Computed values

Crystal; Symmetry; Case; Method; V/N [Å³/atom]; experimental value
CNb₂S₄Sr₃; C2/c; -; r2SCAN+rVV10; 22.7; -
AlMg₃N₄Sc; P2₁/c; -; DFT-r2SCAN; 11.7; -
Co₆LaSi₆; R-3m; no spin; DFT-r2SCAN; 13.2; -
O₅Sb₂Sn₂; Cmce; -; r2SCAN+rVV10; 18.2; -
AlFeGaN₄Sc; P3m1; -; DFT-r2SCAN; 11.2; -
Ni₂O₇P₂; Fdd2; -; r2SCAN+U; 10.7; Ni2O7P2 (P21/c): volume 10.68 Å³/atom (diffraction)
Lu₂O₅Zn₂; C2/m; -; DFT-r2SCAN; 13.5; -
GeMo₂N₄; Cm; -; DFT-r2SCAN; 10.8; -
BaSb₂V₂; C2/m; -; DFT-r2SCAN; 27.3; -
BiSe₆SrY₂; P2/m; -; DFT-r2SCAN; 31.0; -
Al₄C₃Mo; P3m1; -; DFT-r2SCAN; 12.1; -
Al₂Co₅Fe₂Li₅O₁₄; P2/m; -; r2SCAN+U; 8.8; -
spinel Hf₃N₄; -; -; DFT-r2SCAN; 13.2; Hf3N4 (I-43d): volume 10.75 Å³/atom (diffraction)
LaAuRuO4; Pbcm; -; DFT-r2SCAN; 14.6; -
BaMnSbSe₄; C2; -; DFT-r2SCAN; 31.2; -
Ge₂O₆Te; Cm; -; DFT-r2SCAN; 11.3; -
antiperovskite Co₃FeN; -; -; DFT-r2SCAN; 10.3; -
Ba5Zr2P3; P-6m2; -; DFT-r2SCAN; 43.7; -
LaNbO₃; P-1; -; DFT-r2SCAN; 14.3; -
Cu₈P₇; P-3m1; no spin; r2SCAN+rVV10; 14.7; -
NbNi₂Ti; R3m; -; DFT-r2SCAN; 13.6; -
Li₄Nb₂Ni₃O₁₆Sn₃; Cm; -; r2SCAN+U; 11.0; -
C₂O₆Ta; Imma; -; r2SCAN+rVV10; 12.9; -
Ga₂NiSb₃; P2₁/m; -; r2SCAN+rVV10; 22.9; -
CuPd₂Te₂; C2; -; r2SCAN+rVV10; 20.6; -
InMoO; P-1; -; DFT-r2SCAN; 16.9; -
B₄C₃Re₂W₃; P3m1; -; DFT-r2SCAN; 9.8; -
Se₆SiZr₂; P2₁/c; -; r2SCAN+rVV10; 26.0; -
AlHf₂O₃; P-1; -; DFT-r2SCAN; 13.2; -
CuSiW; Pbcm; -; DFT-r2SCAN; 13.3; -
Bi₂Cs₂HgSr; Pmc2₁; -; DFT-r2SCAN; 49.3; -
Cu₅MnO₄; P2₁/c; -; r2SCAN+U; 12.1; -